Calculated properties

* K4ZnBiAs (#160): DFT-PBE (remark: without LO-TO splitting) top optical phonon 286 cm⁻¹
* PbSn (#221): PET-OMat-S (machine-learned potential) energy relative to the F222 structure -8.940 meV/atom
* TlGaSeTe (Fmmm), -1.6% uniaxial strain along [100]: DFT-PBEsol lattice constant a 6.493 Å, lattice constant b 11.43 Å, lattice constant c 11.78 Å, density 7.304 g/cm³, mean distance to the nearest neighbour 2.698 Å, shortest distance from Se to its first shell of neighbours 2.453 Å
* LaVS4 (#10): PET-OMat-S (machine-learned potential) (remark: doubtful: it includes the strain energy of another functional's geometry) energy of formation -1.1 eV per atom
* ordered V5Sn1.5Si1.5 (#189): DFT-PBEsol energy of formation -0.2 eV per atom
* BaSrTi2O6 (#107), +2% uniaxial strain along [100], other dimensions held: DFT-PBEsol energy relative to the unstrained cell 4.636 meV/atom, uniaxial stress, positive in tension 6.288 GPa
* H12CuGeN2O6 (P-1): vdW-DF-C09 net moment 0.0 μB per atom
* LiMnAsO4 (I-4): DFT-PBE volume 14 Å³ per atom
* Sn4As3 (#166): DFT-PBEsol computed band gap 0.0 eV [lab value: band gap = 0 eV (laitakarite type, a metal, no gap)]
* TeCrO6 (#6), on the lattice of WCrO6: DFT-PBE computed smallest direct gap 0.850 eV
* alpha-GeTe (R3m), -1.2% uniaxial strain along [0001]: DFT-PBE volume 29 Å³ per atom [lab value: unstrained GeTe (Fm-3m): volume = 26.81 Å³/atom (diffraction)]
* MgCdSSe (#25): PET-OMat-S (machine-learned potential) lowest optical phonon at the zone centre (negative if imaginary) 63.86 cm⁻¹
* Fe2Co4InAl (R-3m), +3.6% biaxial strain in the (0001) plane, other dimensions held: r2SCAN+rVV10 net moment 1.4 μB per atom
* Ta3Al5 (#47), +2% biaxial strain in the (001) plane: PET-OMat-S (machine-learned potential) energy relative to the unstrained cell 7.107 meV/atom, mean in-plane stress, positive in tension 3.364 GPa
* TaIrO4 (#47): PET-OMat-S (machine-learned potential) (remark: without LO-TO splitting) top optical phonon 727 cm⁻¹
* GeSi2N4 (P21/m): HSE06@PBE computed smallest direct gap 5.428 eV